First-principles data

1. monoclinic CdO8Pb2V2 (P21/m, #11): r2SCAN magnetization M 0.00 μ_B/atom
2. TaVCSi (R3m), +1.5% biaxial strain in the (0001) plane: PBE unit cell dimension a 3.086 angstrom, lattice parameter c 19.16 angstrom, crystal density 8.573 g cm⁻³, average nearest-neighbor distance 2.237 angstrom, shortest bond length from Si to its first coordination sphere 2.670 angstrom, maximum distance from Si to its first-shell neighbors 3.086 angstrom
3. monoclinic Co2CrCuO4 (C2/m, #12): PBEsol formation energy per atom -0.92 eV atom⁻¹
4. tetragonal O6PbSnTi2 (P4/mmm, #123): PBEsol mean atomic volume 12.0 Å³/atom
5. tetragonal BiIn5Sb4 (I-4m2, #119): LDA formation energy per atom -0.07 eV atom⁻¹
6. hexagonal lithium phosphide: HSE03 computed E_g 1.16 eV
7. orthorhombic Al4As5Ga (Imm2, #44), uniaxial [001] strain of -0.5%: LDA mean atomic volume 22.4 Å³/atom
8. monoclinic As3Cl3Sn2Sr2 (Cm, #8): PET-OMAD-S (machine-learned potential) (remark: doubtful: it includes the strain energy of another functional's geometry) formation energy per atom -1.05 eV atom⁻¹
9. 3R-MoSSe (R3m): PBE+D3(BJ) reciprocal of the direction-averaged inverse hole effective mass 0.773 m₀
10. zinc-blende ZnSe (F-43m), +2.4% biaxial strain in the (001) plane: r2SCAN computed direct band gap 1.702 eV; vs experimental value: unstrained ZnSe (F-43m): band gap = 2.7 eV (bulk)
11. AlCu (P4/mmm): PBE mean atomic volume 13.6 Å³/atom; vs experimental value: AlCu (C2/m): volume = 14.03 Å³/atom (diffraction)
12. Cu3CrF6 (I4/mmm): PBE+U mean atomic volume 13.2 Å³/atom
13. SnSi2Ge3 (Imm2): optB88-vdW wavenumber of the lowest-lying optical phonon at the Brillouin zone centre (negative if imaginary) 61.69 cm-1
14. NbW2 (I4/mmm), +0.8% biaxial strain in the (001) plane: PET-MAD-S 1.6 (machine-learned potential) (remark: without LO-TO splitting) highest phonon wavenumber at q = 0 (without LO–TO splitting) 229 cm-1
15. berlinite-type gallium phosphate, (0001)-plane biaxial strain: +1.5%: PBE (remark: doubtful: the differences between the cells may be largely numerical noise or rounding) reciprocal of the direction-averaged inverse hole effective mass 5.629 m₀
16. Sr2PbSnO6 (C2/m), +4.5% biaxial strain in the (001) plane: PBE strain energy 31.99 meV per atom, avg. in-plane stress (+ = tension) 7.569 GPa
17. orthorhombic FeLaO4Sr (Cmcm, #63): PBE+U unit cell dimension a 5.532 angstrom, lattice parameter b 12.71 angstrom, lattice parameter c 5.536 angstrom
18. tetragonal BiMnPt (P42/mmc, #131): r2SCAN mean atomic volume 22.3 Å³/atom
19. Sc3InAl2N6 (Amm2): r2SCAN electron effective mass 0.35 m₀
20. orthorhombic MoNbO5 (Amm2, #38), (001)-plane biaxial strain: -1.5%: CHGNet 0.3.0 (machine-learned potential) strain energy 6.273 meV per atom, avg. in-plane stress (+ = tension) -4.899 GPa
21. orthorhombic Au2CuIn (Pmmm, #47): PET-OMat-S (machine-learned potential) (remark: without LO-TO splitting) highest phonon wavenumber at q = 0 (without LO–TO splitting) 147 cm-1
22. orthorhombic HfO8V2W (Cmmm, #65): PBE near-Fermi-level density of states (DOS, window half-width ≈ 0.4 eV) 0.476 states/eV per atom, degree of spin polarisation around E_F 74.52 %, maximum local spin moment 1.192 μ_B
23. rhombohedral Bi2FeO6Ru (R3, #146), (11-20)-plane biaxial strain: -1%: PBEsol lattice parameter c 13.16 angstrom, crystal density 9.280 g cm⁻³, average nearest-neighbor distance 2.063 angstrom, shortest bond length from Bi to its first coordination sphere 2.341 angstrom, maximum distance from Bi to its first-shell neighbors 2.446 angstrom, lattice strain perpendicular to the (11-20) planes 1.159 %
24. 4H-silicon carbide, P63mc starting geometry: GFN1-xTB (tight binding) ΔE relative to R3m 7.76 meV per atom